Simulation summary

Calculations on 2H-SnS2 in P-3m1, No. 164 (at 4.5 gigapascals) with DFT-LDA yield an atomic volume of 19.9 Å3/atom.
Calculations on MoTiSe2S2 in P-6m2, No. 187 ((0001) biaxial strain, ε = -3%) with PBE+D3(BJ) yield a mean density of states in a window of roughly ±0.2 eV centred on EF of 0.289 states/eV per atom, an E(ε) − E(0) of 20.07 meV per atom and an average in-plane stress (tensile positive) of -5.682 GPa.
Calculations on magnesium iron fluoride (MgFeF4) in Cmmm, No. 65 with PET-OMat-S (machine-learned potential) yield a lowest q = 0 optical phonon frequency ν_opt (minus sign if imaginary) of 63.08 cm-1.
Calculations on Y3BePS4 in P-43m, No. 215 with DFT (PBE) (remark: without LO-TO splitting) yield a highest optical phonon frequency at Γ of 586 cm-1.
Calculations on barium titanium lead oxide (Ba2TiPbO6) in Fm-3m, No. 225 with MACE-MPA-0 (machine-learned potential) yield a B0 of 131 GPa.
With DFT (PBE), we obtain for SnSiGe2 in P3m1, No. 156 (+2.4% strain applied along the [11-20] axis) a lattice parameter a of 4.180 angstrom, a c-axis length of 13.68 angstrom, a density ρ of 4.616 g/cm^3, a nearest-neighbor distance averaged over all atoms of 2.512 angstrom, a shortest Ge nearest-neighbour distance of 2.421 angstrom and a longest Ge–neighbour distance in the first coordination sphere of 2.685 angstrom.
With PET-MAD-S 1.6 (machine-learned potential), we obtain for Li2SbVO6 in R-3, No. 148 (constrained to the Li2SbNbO6 lattice) (remark: without LO-TO splitting) a highest optical phonon frequency at Γ of 771 cm-1.
Calculations on scandium indium oxide (ScInO3) in I4/mcm, No. 140 with SevenNet-l3i5 (machine-learned potential) (remark: without LO-TO splitting) yield a highest optical phonon frequency at Γ of 930 cm-1.
Calculations on calcium aluminum silicide (CaAl2Si2) in P-3m1, No. 164 with DFT (r2SCAN) yield a density ρ of 2.368 g/cm^3, a nearest-neighbor distance averaged over all atoms of 2.612 angstrom, a lattice parameter a of 4.137 angstrom, a c-axis length of 7.108 angstrom and a ⟨dNN⟩ (Ca site, 6-fold coordination) of 3.046 angstrom. Measurements on it find a = 4.13, c = 7.145 Å (diffraction).
With DFT (PBEsol), we obtain for intermetallic Mg10ZnPb in P-62m, No. 189 ((0001) biaxial strain, ε = -0.75%) a lattice parameter a of 5.454 angstrom, a c-axis length of 10.19 angstrom, a density ρ of 3.263 g/cm^3, a nearest-neighbor distance averaged over all atoms of 3.064 angstrom, a shortest Zn nearest-neighbour distance of 3.030 angstrom and a longest Zn–neighbour distance in the first coordination sphere of 3.149 angstrom.
With DFT (PBEsol), we obtain for LaGaO3 in Imma a lattice parameter a of 5.470 angstrom, a unit-cell edge length b of 7.741 angstrom, a c-axis length of 5.537 angstrom, a density ρ of 7.271 g/cm^3, a nearest-neighbor distance averaged over all atoms of 2.056 angstrom and a shortest Ga nearest-neighbour distance of 1.974 angstrom. Measurements on LaGaO3 (perovskite, Pnma) find a density of 7.208 g/cm³ (from unit-cell volume).
Calculations on a nanosheet of indium gallium sulfide (In2GaS3) with DFT (PBEsol) yield a nearest-neighbor distance averaged over all atoms of 2.422 angstrom, a distance between the outermost atomic planes of 5.316 angstrom, a lattice parameter a of 3.741 angstrom, a unit-cell edge length b of 19.51 angstrom and a ⟨dNN⟩ (S site, 3-fold coordination) of 2.455 angstrom.
With HSE06+D3(BJ), we obtain for intermetallic CsAu in Pm-3m, No. 221 a computed lowest direct bandgap of 1.586 eV.
With DFT (PBEsol), we obtain for Sc4InN5 in I4/mmm (+3% uniaxial strain along [110]) an average transverse strain of -0.660 %.
Calculations on rutile SnO2 ((001) biaxial strain, ε = +1.6%) with DFT-LDA yield a computed lowest direct bandgap of 0.725 eV. When unstrained SnO2 (tetragonal, P42/mnm) is measured, the band gap is 3.6 eV.
With DFT (PBEsol), we obtain for TiPdAgIn in F-43m (at 4 GPa) an electronic DOS g(EF) of 0.490 states/eV per atom and a Fermi velocity averaged over the Fermi surface of 3.566 10⁵ m/s.